Task: estimate the DFT (r2SCAN) result for monoclinic Fe4AlGe [C2/m, monoclinic].
Answer: bulk modulus B 152 GPa

Q: What does DFT (r2SCAN) give for Hf3GeC2 [P63/mmc]?
A: The bulk modulus B is 185 GPa.

Task: estimate the DFT (r2SCAN) result for cubic VCo [Pm-3m, cubic].
Answer: bulk modulus B 209 GPa

Q: What does DFT (r2SCAN) give for cubic Ni7O8 [Fm-3m, cubic]?
A: The bulk modulus B is 194 GPa.

Q: What does r2SCAN+rVV10 give for NaSnS2 [R-3m]?
A: The bulk modulus B is 49 GPa.

Task: estimate the r2SCAN+rVV10 result for Ca3PCl3 [Pm-3m].
Answer: bulk modulus B 46 GPa

Q: What does DFT (r2SCAN) give for tetragonal La2Mn3IrSi4 [P-4m2, tetragonal]?
A: The bulk modulus B is 102 GPa.

Q: What does DFT (r2SCAN) give for orthorhombic CsY2CuS4 [Cmcm, orthorhombic]?
A: The bulk modulus B is 58 GPa.

Q: What does DFT (r2SCAN) give for tetragonal Ni5B3 [I4/mcm, tetragonal]?
A: The bulk modulus B is 271 GPa.

Task: estimate the r2SCAN+U result for rhombohedral CoSnF6 [R-3, rhombohedral].
Answer: bulk modulus B 25 GPa

Q: What does DFT (r2SCAN) give for rhombohedral Y6MoO12 [R-3, rhombohedral]?
A: The bulk modulus B is 155 GPa.

Task: estimate the DFT (r2SCAN) result for tetragonal CaIr2Ge2 [I4/mmm, tetragonal].
Answer: bulk modulus B 131 GPa

Task: estimate the r2SCAN+rVV10 result for monoclinic AgPS3 [C2/m, monoclinic].
Answer: bulk modulus B 27 GPa

Q: What does DFT (r2SCAN) give for CaCu3Co4O12 [Im-3]?
A: The bulk modulus B is 231 GPa.

Task: estimate the r2SCAN+rVV10 result for monoclinic YSb3S6 [P21/m, monoclinic].
Answer: bulk modulus B 35 GPa

Q: What does DFT (r2SCAN) give for antiperovskite Nd3SnN?
A: The bulk modulus B is 85 GPa.

Q: What does DFT (r2SCAN) give for FePt3 [P-6m2]?
A: The bulk modulus B is 237 GPa.

Q: What does DFT (r2SCAN) give for hexagonal K3Ir2H9 [P63/mmc, hexagonal]?
A: The bulk modulus B is 21 GPa.

Task: estimate the DFT (r2SCAN) result for rhombohedral UTaC2 [R-3m, rhombohedral].
Answer: bulk modulus B 224 GPa

Q: What does DFT (r2SCAN) give for triclinic Li2Ca4Si4O13 [P-1, triclinic]?
A: The bulk modulus B is 86 GPa.

Q: What does DFT (r2SCAN) give for cubic Cu6InO8 [Fm-3m, cubic]?
A: The bulk modulus B is 150 GPa.

Q: What does DFT (r2SCAN) give for Nb5Se4 [I4/m]?
A: The bulk modulus B is 122 GPa.

Q: What does r2SCAN+rVV10 give for gamma-CuBr [F-43m]?
A: The bulk modulus B is 54 GPa.
Experiment gives CuBr (F-43m) a bulk modulus of 36.6 GPa (powder, high-pressure neutron diffraction).

Task: estimate the DFT (r2SCAN) result for orthorhombic KBePO4 [Pna21, orthorhombic].
Answer: bulk modulus B 62 GPa

Q: What does DFT (r2SCAN) give for trigonal PtAg2 [P-3m1, trigonal]?
A: The bulk modulus B is 154 GPa.

Q: What does DFT (r2SCAN) give for orthorhombic ZrTiC [Imma, orthorhombic]?
A: The bulk modulus B is 137 GPa.

Q: What does DFT (r2SCAN) give for tetragonal Mg4Rh3Au [I4/mmm, tetragonal]?
A: The bulk modulus B is 121 GPa.

Task: estimate the DFT (r2SCAN) result for Ca2ZnN [Cmcm].
Answer: bulk modulus B 47 GPa

Q: What does DFT (r2SCAN) give for antiperovskite La3InN [Pm-3m]?
A: The bulk modulus B is 70 GPa.

Task: estimate the DFT (r2SCAN) result for FeSi-type RuSi.
Answer: bulk modulus B 222 GPa

Task: estimate the DFT (r2SCAN) result for Hf5CoSn3 [P63/mcm].
Answer: bulk modulus B 124 GPa

Q: What does r2SCAN+U give for monoclinic Ag2ZnMnO4 [P2/m, monoclinic]?
A: The bulk modulus B is 147 GPa.